Computed values

compound & space group & system & measured & theory & calculated Eg [eV] \\
\hline
RuAl2 intermetallic & Fddd & [010] axis strained uniaxially by +1.2% & unstrained RuAl2 (Fddd): band gap = 0.3 eV (polycrystal, 95% dense, Arrhenius fit of resistivity above 500 K) & hybrid DFT (HSE06) & 0.6 \\
zinc telluride (ZnTe) & P-3m1 & - & ZnTe (F-43m): band gap = 2.26 eV (bulk) & HSE06+D3(BJ) & 1.8 \\
Fe5Pt4Ni & P4/mmm & +1.5% uniaxial strain along [001] & - & HSE12s & 0.0 \\
BaSn2Te3 (barium tin telluride) & P-3m1 & ordered P3m1 structure with 17% unlike-atom pairs & - & DFT-LDA & 0.5 \\